First-principles data

Y3Ni2In3 (space group P-62m)
functional: r2SCAN meta-GGA
ΔE_f: -0.54 eV/atom

thallium lanthanum zinc selenide TlLaZnSe₃ (space group Cmcm)
functional: r2SCAN+rVV10
ΔE_f: -1.33 eV/atom

FrAuH3 (space group I4/mmm)
functional: r2SCAN meta-GGA
B/G: 1.94
longitudinal sound velocity: 1.81 km/s
transverse sound velocity: 1.00 km/s
Debye-averaged speed of sound: 1.11 km/s
Debye temperature: 122 K
minimum lattice thermal conductivity: 0.29 W/m-K

intermetallic TiCu₄Au (space group F-43m)
functional: r2SCAN meta-GGA
main component V_zz of the EFG tensor at Ti: 0.00 ×10²¹ V/m²
main component V_zz of the EFG tensor at Cu: -4.95 ×10²¹ V/m²
quadrupole asymmetry parameter for copper: 0.00
magnitude of C_Q(Cu): 26.3 MHz
highest NQR transition frequency for Cu: 13.2 MHz
main component V_zz of the EFG tensor at Au: 0.00 ×10²¹ V/m²

strontium nickel rhenium oxide Sr₂NiReO₆ (space group I4/m)
functional: r2SCAN+U
volume per atom: 12.2 Å3/atom
expt.: volume = 12.17 Å³/atom (diffraction)

cobalt nickel germanide CoNi₁₂Ge₃ (space group P4/mmm)
functional: r2SCAN meta-GGA
volume per atom: 10.9 Å3/atom

intermetallic Y₁₆Mg₃Ir₄Al (space group R3m)
functional: r2SCAN meta-GGA
⟨q_Bader⟩(Y): 1.07 e
⟨q_Bader⟩(Mg): -0.63 e
⟨q_Bader⟩(Ir): -3.00 e
⟨q_Bader⟩(Al): -3.03 e

Sc4Rh3Ag (space group P4/mmm)
functional: r2SCAN meta-GGA
real part of the relative permittivity at 633 nm: -5.6
Im(ε) at 633 nm: 9.0